Tm2Si2O7 (C2/m): theory against experiment

Volume
- calculated, DFT-PBE: 12.92 Å³/atom
- calculated, DFT-r2SCAN: 12.56 Å³/atom
- calculated, DFT-HSE06: 12.59 Å³/atom
- calculated, r²SCAN+rVV10: 12.48 Å³/atom
- experiment: 12.69 Å³/atom (293 K, diffraction)

Density
- calculated, DFT-r2SCAN: 6.08 g/cm³
- calculated, DFT-HSE06: 6.07 g/cm³
- calculated, DFT-PBE: 5.91 g/cm³
- calculated, r²SCAN+rVV10: 6.12 g/cm³
- experiment: 5.91 g/cm³ (type C (monoclinic), powder, X-ray density)